Calculated properties

When hcp Fe (P63/mmc) ((0001) plane strained biaxially by +1.5%) is calculated with r2SCAN+rVV10, the mean atomic volume is 10 Å^3/atom. In the lab, unstrained Fe (Im-3m) shows a volume of 11.70 Å³/atom (8 K, diffraction).
We ran PBE on cubic SrRuO3 and found that its N(E) within ~0.2 eV of EF is 0.395 states/eV per atom, its spin polarization near EF is -10.91 % and its maximum spin magnetic moment on a single atom is 1.475 μ_B. In the lab, SrRuO3 (perovskite, Pnma) shows an ordered moment of 1.4 μB (for Ru, neutron diffraction).
When O6 Pb2 Ta1 Y1 (Pmm2) is calculated with HSEsol, the computed band-gap energy is 3.0 eV.
When Ga3 In1 O6 (Cm) ((100) plane strained biaxially by +2.4%) is calculated with CHGNet 0.3.0 (machine-learned potential), the E_strained − E_unstrained is 5.882 meV/atom and the average in-plane normal stress (+ tensile, − compressive) is 3.266 GPa.
When Al3 O6 Sc1 (R-3) is calculated with r2SCAN0, the computed direct gap Eg,dir is 8.475 eV.
We ran PBEsol on a two-dimensional (2D) nanosheet of Hf1 Se2 Te2 Zr1 (remark: doubtful) and found that its N(E) within ~0.2 eV of EF is 0.189 states/eV per atom.
When Ge1 Mg1 O3 (R32) is calculated with PBE, the average electron effective mass is 0.29 m_e.
We ran PBEsol on CdSiCS (P3m1) (-1.5% uniaxial strain along [0001]) and found that its computed direct gap Eg,dir is 1.162 eV.
We ran PBE on As1 In4 P3 (Amm2) and found that its mean atomic volume is 27 Å^3/atom.
We ran PET-OMat-S (machine-learned potential) on Ti3Hf2W3Si8 (Pmm2) and found that its G_VRH is 50.43 GPa and its VRH Young's modulus is 136.5 GPa.
We ran PBEsol on As1 Li1 Mn1 (P4/nmm) (-1% axial strain in the [110] direction) and found that its lattice parameter a is 3.662 Å, its cell length c is 6.370 Å, its density is 5.319 g/cm³, its avg. NN distance rNN is 2.477 Å, its minimum distance from Li to its nearest neighbors is 2.655 Å and its longest Li–X distance (X = first-shell neighbor) is 2.847 Å. In experiments on unstrained As1 Li1 Mn1 (LiMnP type, P4/nmm), the density is 4.02 g/cm³ (measured density).
We ran SevenNet-l3i5 (machine-learned potential) on Al1 B1 Ga2 N4 (Pm) (remark: without LO-TO splitting) and found that its maximum zone-center phonon frequency (no LO-TO splitting) is 882 1/cm.
When δ′-NbN (P63/mmc) (ε_biax = +1% in the (0001) plane, all other strains zero) is calculated with PBEsol, the wavenumber of the lowest-lying optical phonon at the Brillouin zone centre (negative if imaginary) is 164.9 1/cm.
When Ge2 Nb3 Ta3 (R32) (+1.5% axial strain in the [0001] direction) is calculated with PBEsol, the N(E) within ~0.2 eV of EF is 1.204 states/eV per atom, the E_strained − E_unstrained is 1.729 meV/atom and the stress along the uniaxial loading direction (positive for tension) is 2.397 GPa.
When InGa2YN4 (P-42m) is calculated with GW (G₀W₀@PBE), the computed band-gap energy is 1.6 eV.
When Ga1 In1 O3 (R3c) (+1.5% axial strain in the [0001] direction) is calculated with r2SCAN, the E_strained − E_unstrained is 1.603 meV/atom and the stress along the uniaxial loading direction (positive for tension) is 3.122 GPa.
When Hf1 O4 Ti1 (P-4m2) is calculated with GW (G₀W₀@PBE), the computed direct gap Eg,dir is 3.961 eV.
When zinc blende GaN is calculated with LDA, the energy relative to wurtzite is 7.62 meV/atom.
We ran GFN1-xTB (tight binding) on zinc-blende InP (F-43m) (-3% uniaxial strain along [110]) and found that its mean atomic volume is 26 Å^3/atom. Experimentally, unstrained InP (F-43m) has a volume of 25.41 Å³/atom (diffraction).
We ran PBE on Au3 Bi2 Pt1 Sn2 (P3m1) (at p = 2 GPa) and found that its mean atomic volume is 24 Å^3/atom.
We ran PBEsol on Al1 C3 Si1 Ti5 (R3m) and found that its formation energy is -0.9 eV atom⁻¹.
When In3Ga2Sb3As2 (Imm2) is calculated with PET-OMAD-S (machine-learned potential), the mean atomic volume is 30 Å^3/atom.
We ran PET-OMat-S (machine-learned potential) on Ge1 Sn1 Te2 (P4/mmm) ((100) plane strained biaxially by +1%) and found that its wavenumber of the lowest-lying optical phonon at the Brillouin zone centre (negative if imaginary) is -107.8 1/cm.
When Al1 Fe1 Mo1 (I4mm) is calculated with RPBE, the N(E) within ~0.2 eV of EF is 0.762 states/eV per atom and the average band velocity magnitude at EF is 2.808 10⁵ m/s.
We ran PET-MAD-S 1.6 (machine-learned potential) on Ga1 N2 Y1 (P3m1) and found that its G_VRH is 39.98 GPa, its VRH Young's modulus is 108.7 GPa, its elastic constant C11 is 187.5 GPa, its elastic constant C12 is 90.32 GPa, its elastic constant C13 is 106.2 GPa and its elastic constant C33 is 179.2 GPa.
When Al2 Ga1 N4 Y1 (P3m1) is calculated with PET-OMat-S (machine-learned potential), the incompressibility is 150 GPa.
When Al1 Ga5 P6 (P3m1) (+2.25% shear deformation between [0001] and [1-100]) is calculated with GLLB-SC (remark: doubtful: the result may have an error that comes from the set-up or the analysis), the harmonic average of the effective mass of holes over crystal directions is 0.275 m_e.
We ran PBEsol on rock-salt ZrN (Fm-3m) (+1.5% uniaxial strain along [001]) and found that its N(E) within ~0.2 eV of EF is 0.333 states/eV per atom, its average band velocity magnitude at EF is 10.11 10⁵ m/s, its E_strained − E_unstrained is 4.152 meV/atom and its stress along the uniaxial loading direction (positive for tension) is 7.487 GPa.
We ran PBE on Bi1 O6 Pb2 Ta1 (Amm2) ((001) plane strained biaxially by -1.5%) and found that its average electron effective mass is 0.53 m_e.
We ran PBEsol on Cd1 Mg4 O6 Zn1 (P-3m1) (-2% axial strain in the [11-20] direction) and found that its average lateral strain is 0.501 %.
We ran PET-OMat-S (machine-learned potential) on In2 S1 Te1 (P21/m) (remark: doubtful) and found that its Γ-point frequency of the computational cell's topmost phonon branch is 285.0 1/cm and its ΔE relative to the Fmmm configuration is -2.175 meV/atom.
We ran rSCAN on Mo5 W3 (Cmm2) (remark: doubtful: it includes the strain energy of another functional's geometry) and found that its formation energy is 0.0 eV atom⁻¹.